Calculated properties

Within MACE-MPA-0 (machine-learned potential), a sheet of NbTe2 (niobium ditelluride) is found to have a lowest optical phonon at the zone centre (negative if imaginary) of 101.5 cm⁻¹.

cubic perovskite KNiF3 (Pm-3m) (+1.5% biaxial strain in the (001) plane, other dimensions held) was studied in DFT (r2SCAN) (remark: not the ground state), where its lowest optical phonon at the zone centre (negative if imaginary) equals 129.4 cm⁻¹.

Within SevenNet-l3i5 (machine-learned potential), SnSi5Ge6 (P3m1) is found to have a lowest optical phonon at the zone centre (negative if imaginary) of 34.68 cm⁻¹.

Within DFT (PBEsol), ZnSr2N2 (No. 139) is found to have a lowest optical phonon at the zone centre (negative if imaginary) of 110.2 cm⁻¹.

NiSi2 (nickel disilicide) (No. 225) ([001]–[110] shear strain: +1.8%) was studied in PET-OMat-S (machine-learned potential), where its lowest optical phonon at the zone centre (negative if imaginary) equals 287.4 cm⁻¹.

Within PET-OMat-S (machine-learned potential), Al7SrKGe (No. 99) is found to have a lowest optical phonon at the zone centre (negative if imaginary) of 31.80 cm⁻¹.

Within PET-OMat-S (machine-learned potential), Li3PS4 (lithium thiophosphate) (No. 121) (uniaxial [110] strain of -2%) is found to have a lowest optical phonon at the zone centre (negative if imaginary) of 97.74 cm⁻¹.

GaCe3 (No. 221) (at 0.5 GPa) was studied in MACE-MPA-0 (machine-learned potential), where its lowest optical phonon at the zone centre (negative if imaginary) equals 32.78 cm⁻¹.

Al2In3NP4 (No. 160) was studied in GFN1-xTB (tight binding), where its lowest optical phonon at the zone centre (negative if imaginary) equals 35.05 cm⁻¹.

LiAuF6 (lithium hexafluoroaurate) (No. 148) ((0001) plane strained biaxially by +1.6%) was studied in DFT-LDA, where its lowest optical phonon at the zone centre (negative if imaginary) equals 169.5 cm⁻¹.

Within EAM (force field), Ni2CoPd (No. 216) is found to have a lowest optical phonon at the zone centre (negative if imaginary) of 187.0 cm⁻¹.

BiAsSe2Te (No. 160) was studied in PET-MAD-S 1.6+D3(BJ) (machine-learned potential), where its lowest optical phonon at the zone centre (negative if imaginary) equals 43.75 cm⁻¹.

Within MACE-MPA-0 (machine-learned potential), Cu4Li4PAs3 (No. 38) is found to have a lowest optical phonon at the zone centre (negative if imaginary) of 75.12 cm⁻¹.

A sheet of WTaS4 was studied in DFT (PBE), where its lowest optical phonon at the zone centre (negative if imaginary) equals 112.9 cm⁻¹.

In the lab, unstrained BaS (rock-salt, Fm-3m) shows an electronic permittivity of 4.64. Within DFT (PBEsol), rock-salt barium sulfide (uniaxial [001] strain of +2%) is found to have a lowest optical phonon at the zone centre (negative if imaginary) of 118.6 cm⁻¹ and a mean electronic relative permittivity of 4.963.

Within DFT (PBE), SnO2 (P42/nmc) (on the lattice of ZrO2) is found to have a lowest optical phonon at the zone centre (negative if imaginary) of -75.66 cm⁻¹.

Within DFT-LDA, HgMgSeTe (No. 25) is found to have a lowest optical phonon at the zone centre (negative if imaginary) of 24.87 cm⁻¹.

Ni5PtSi3 (No. 38) was studied in PET-OMat-S (machine-learned potential) (remark: doubtful: it relaxed to a cell whose proportions differ from the given one's by over 8%), where its lowest optical phonon at the zone centre (negative if imaginary) equals 109.2 cm⁻¹.

ZrC12 (No. 225) was studied in PET-OMat-S (machine-learned potential), where its lowest optical phonon at the zone centre (negative if imaginary) equals -944.6 cm⁻¹.

SnZr3 (No. 225) (in the unit cell of Ti3Sn) was studied in DFT (r2SCAN), where its lowest optical phonon at the zone centre (negative if imaginary) equals 161.2 cm⁻¹.

In the lab, Pb0.5Sr0.5TiO3 (alloy) shows a refractive index of 2.27 (film, at 532 nm). Ti2SrPbO6 (No. 99) was studied in DFT (PBE), where its lowest optical phonon at the zone centre (negative if imaginary) equals -48.74 cm⁻¹, its mean electronic relative permittivity equals 6.541, its long-wavelength refractive index (mean over directions) equals 2.558 and its birefringence (extraordinary less ordinary index) equals -0.182.

MgSnN2 (R3m) was studied in PW91, where its lowest optical phonon at the zone centre (negative if imaginary) equals 125.2 cm⁻¹.

Al7PAs6 (No. 146) was studied in DFT (PBEsol), where its lowest optical phonon at the zone centre (negative if imaginary) equals 98.38 cm⁻¹.

Experiment gives unstrained Si3N4 (P63/m) an electronic permittivity of 4. Within DFT (PBEsol), beta-silicon nitride ((0001) plane strained biaxially by +2.4%) is found to have a lowest optical phonon at the zone centre (negative if imaginary) of 187.3 cm⁻¹ and a mean electronic relative permittivity of 4.378.